Simulation summary

TlPbI3 (Pnma); evGW0@PBEsol; calculated lowest direct bandgap 3.328 eV [experiment: TlPbI3 (Cmcm): optical gap = 2.17 eV (at an unstated temperature, by optical absorption, on a single crystal)]
tetragonal WCo2Zn (P4/mmm, #123); HSE; single-crystal elastic constant C13 165.8 GPa; single-crystal elastic constant C33 304.9 GPa; single-crystal elastic constant C44 157.7 GPa; Poisson's ratio (Voigt–Reuss–Hill average) 0.269; vL (polycrystal) 5.599 km/s; shear sound speed (polycrystalline) 3.146 km/s
hexagonal Eu2ReTc3 (P6_3/mmc, #194); PBE+U; E_f 0.39 eV per atom
A15 V3Au, +1.5% biaxial strain parallel to (111), zero out-of-plane strain; HSE; calculated band gap 0.00 eV [experiment: unstrained V3Au (A15, Pm-3n): band gap = 0 eV (a metal, no gap)]
rhombohedral Ga2In5As2Sb5 (R3m, #160); r²SCAN; density 5.543 g cm⁻³; average nearest-neighbor distance ⟨dNN⟩ 2.678 Å; a-axis length 4.465 Å; lattice parameter c 76.62 Å; average nearest-neighbor distance at the 4-coordinate In site 2.762 Å
hexagonal Ta6FeBi2 (P-62m, #189); GGA-PBEsol (remark: without LO-TO splitting); top zone-centre optical mode 245 cm⁻¹
Ba2IrHgN (P4/mmm); GGA-PBEsol; mean atomic volume 25.0 Å³/atom
rhombohedral GaSiSbN4 (R3, #146); GGA-PBEsol; electron band mass 0.33 m₀
monoclinic Pt2Cu3Au3 (Pm, #6), Pm-ordered, unlike-pair fraction 43%; SevenNet-0 (machine-learned potential); Hill-averaged shear modulus GH 25.69 GPa; isotropic Young's modulus in the Voigt–Reuss–Hill (VRH) scheme 72.88 GPa; energy difference ΔE with respect to the P2/m arrangement having 67% dissimilar-atom pairs 78.65 meV atom⁻¹; Poisson's ratio (Voigt–Reuss–Hill average) 0.419; vL (polycrystal) 3.417 km/s; shear sound speed (polycrystalline) 1.279 km/s
Mn6BGe2 (P-62m), +1% uniaxial strain along [11-20]; r²SCAN; mean atomic volume 12.9 Å³/atom
hexagonal Ni2PdCuIn2 (P-6m2, #187); GGA-PBEsol; softest optical mode frequency at q = 0 (negative if unstable) -61.03 cm⁻¹
Ba3Sr5Mg (Imm2), -0.75% biaxial strain in the (010) plane; MS1; density of states within about 0.2 eV of the Fermi energy 1.051 states/eV per atom
monoclinic C8H8N4O2 (P2_1/c, #14); DD-RSH-CAM; calculated lowest direct bandgap 7.558 eV
rhombohedral PdNi5Te6Se2 (R3m, #160), -1% (0001) biaxial strain; r²SCAN; calculated band gap 0.00 eV
trigonal ScTiPbN (P-3m1, #164), lattice fixed to that of ScTiSnN; r²SCAN; single-crystal elastic constant C33 261.6 GPa; single-crystal elastic constant C44 73.48 GPa; Poisson's ratio (Voigt–Reuss–Hill average) 0.260; vL (polycrystal) 5.527 km/s; shear sound speed (polycrystalline) 3.149 km/s; θD from the mean sound velocity 416.5 K
tetragonal VBBiO (P4/nmm, #129); TM; reflectance at 589 nm 66.92 %; index of refraction n for 589 nm light 3.643; optical constant k at λ = 589 nm 4.742; index of refraction n for 193 nm light 0.839; optical constant k at λ = 193 nm 1.691
rhombohedral Ta2W3Ti2 (R-3m, #166), lattice fixed to that of Ta2W3Mo2; LDA; density of states within about 0.2 eV of the Fermi energy 1.208 states/eV per atom
BaLuLiS2Te (Cmcm); r²SCAN; electron band mass 0.49 m₀
tetragonal La2Mg5Si3 (P4mm, #99); GGA-PBEsol; mean atomic volume 22.3 Å³/atom
Ca6Zn2N (Fm-3m); r²SCAN+rVV10; calculated band gap 0.00 eV
monoclinic GaNF (C2/m, #12); optB86b-vdW (remark: doubtful); hole conductivity effective mass (directional harmonic mean) 2.479 m₀
tetragonal YScSe (P4/nmm, #129); SG4; density of states within about 0.2 eV of the Fermi energy 0.797 states/eV per atom; Hill-averaged shear modulus GH 49.24 GPa; isotropic Young's modulus in the Voigt–Reuss–Hill (VRH) scheme 122.5 GPa; single-crystal elastic constant C11 125.2 GPa; single-crystal elastic constant C12 73.97 GPa; single-crystal elastic constant C13 42.81 GPa
Ca3Al3Si2TaO14 (P321); GGA-PBEsol; calculated lowest direct bandgap 4.663 eV
monoclinic nickel tungstate (P2/c, #13), ε_[010] = +1.5%, uniaxial; GGA-PBEsol; electron band mass 0.86 m₀